Calculated properties

CsCl-type SiRu by DFT (PBEsol) → v_L (polycrystal) 7.114 km s⁻¹, S-wave velocity of the polycrystalline material 3.737 km s⁻¹, Debye characteristic temperature from elastic data 537.9 K
ordered Ge1.5Si1.5N4 (R-3m, No. 166), +1.5% (0001) biaxial strain, out-of-plane dimension fixed by DFT (PBE) (remark: doubtful) → electron effective mass 0.26 m_0
Fe3CoNi2 (Pmmm, No. 47) by DFT (PBE) → lattice parameter a 2.517 angstrom, lattice parameter b 3.547 angstrom, c-axis length 7.614 angstrom, density 8.399 g/cm³, mean nearest-neighbor separation 2.516 angstrom, shortest Co–neighbor distance in the first coordination shell 2.517 angstrom
zinc blende CuBr, +0.8% [110] uniaxial strain by DFT (PBEsol) → volume per atom 22 Å^3/atom [expt.: unstrained CuBr (F-43m): volume = 23.09 Å³/atom (diffraction)]
MnCoNi6 (C2/m, No. 12), (001) biaxial strain, ε = +1% by MACE-MPA-0 (machine-learned potential) → strain energy 2.103 meV/atom, half-trace of the in-plane stress tensor (compression negative) 2.952 GPa
Hf3Zr3O2 (C2), +2% biaxial strain in the (001) plane, other dimensions held by DFT (PBEsol) → D(E) averaged from about 0.2 eV below to about 0.2 eV above E_F 0.682 states/eV per atom, strain energy 14.00 meV/atom, half-trace of the in-plane stress tensor (compression negative) 6.477 GPa
ZnSiN2 (P3m1), +2.4% biaxial strain in the (0001) plane by DFT (PBE) → lattice parameter a 3.146 angstrom, c-axis length 5.219 angstrom, density 4.508 g/cm³, mean nearest-neighbor separation 1.809 angstrom, shortest Zn–neighbor distance in the first coordination shell 1.976 angstrom, largest Zn–ligand distance in the first coordination shell 2.133 angstrom
CoPdZnIn (F-43m, No. 216), at p = 4 GPa by DFT (PBEsol) → average band velocity magnitude at E_F 3.482 10⁵ m/s, near-E_F spin polarization -50.86 %, largest local magnetic moment (spin contribution) 0.982 Bohr magnetons
Sr2NiWO6 (I4/m, No. 87) by r2SCAN meta-GGA → net magnetic moment μ 0.0 μ_B/atom
LiRhAl2 (Fm-3m, No. 225), using the LiRhGa2 cell parameters by WC → D(E) averaged from about 0.2 eV below to about 0.2 eV above E_F 0.376 states/eV per atom, average band velocity magnitude at E_F 8.108 10⁵ m/s
NiCr2Se4 (Fd-3m), +1.5% uniaxial strain along [001] by DFT (PBE) (remark: doubtful) → volume per atom 20 Å^3/atom
Cd2Zn3SeTe4 (R3m), at 1.5 GPa by PET-MAD-S 1.6+D3(BJ) (machine-learned potential) → volume per atom 28 Å^3/atom
BaZnF2Cl2 (R-3m, No. 166) by SevenNet-l3i5 (machine-learned potential) → enthalpy of formation -2.1 eV/atom
ordered Sn0.5Ge0.5S2 (P3m1, No. 156) by r2SCAN+D3(BJ) → lattice parameter a 3.535 angstrom, c-axis length 11.82 angstrom, density 4.148 g/cm³, mean nearest-neighbor separation 2.490 angstrom
zinc blende AlAs (F-43m, No. 216), (110) biaxial strain, ε = -4.5% by DFT-LDA → volume per atom 21 Å^3/atom [expt.: unstrained AlAs (F-43m): volume = 22.67 Å³/atom (diffraction)]
Fe2Co4PbSi (R-3m, No. 166) by PET-OMat-S (machine-learned potential) → volume per atom 13 Å^3/atom